When V3NbN4 (Pm-3m) is calculated with PET-OMat-S (machine-learned potential), the volume is 9.5 Å³ per atom.
We ran PET-MAD-S 1.6 (machine-learned potential) on rock-salt sodium fluoride and found that its volume is 12.1 Å³ per atom. In the lab, it shows a volume of 12.49 Å³/atom (341 K, diffraction).
When Pd$_{2}$AuSbSn (P3m1) is calculated with DFT-PBEsol, the volume is 19.4 Å³ per atom.
When Ge2Si (Fm-3m) is calculated with DFT (r2SCAN), the volume is 19.3 Å³ per atom.